Within BEEF-vdW, intermetallic PdPtIn2 [Fm-3m] is found to have a bulk modulus B_0 of 112 GPa. Within SevenNet-l3i5 (machine-learned potential), MgHfCuZn [F-43m] is found to have a bulk modulus B_0 of 104 GPa. Within PBEsol, AlCu2InSSe3 [P1] is found to have a bulk modulus B_0 of 71 GPa. Within PBEsol, As2BaO8Ti [P-3] is found to have a bulk modulus B_0 of 42 GPa. Nb3ZnPt4 [I4/mmm] was studied in PET-OMat-S (machine-learned potential), where its bulk modulus B_0 equals 207 GPa. Ba2Al2O5 (barium aluminum oxide) [C2/m] was studied in PBEsol, where its bulk modulus B_0 equals 112 GPa. Within MACE-MPA-0 (machine-learned potential), AgAsMgS4 [I-4] is found to have a bulk modulus B_0 of 24 GPa. intermetallic TaNiCo [P63/mmc] was studied in r²SCAN, where its bulk modulus B_0 equals 244 GPa. Within PBEsol, SScSe3TlZn [P1] is found to have a bulk modulus B_0 of 27 GPa. Within PBEsol, HfZrVN3 (hafnium zirconium vanadium nitride) [P-6m2] is found to have a bulk modulus B_0 of 280 GPa. As measured, SrO (Fm-3m) has a bulk modulus of 91.2 GPa. SrO (strontium oxide) [P63/mmc] was studied in PBEsol, where its bulk modulus B_0 equals 76 GPa. Within PET-OMat-S (machine-learned potential), intermetallic SrScZn4 [Pmmm] is found to have a bulk modulus B_0 of 48 GPa.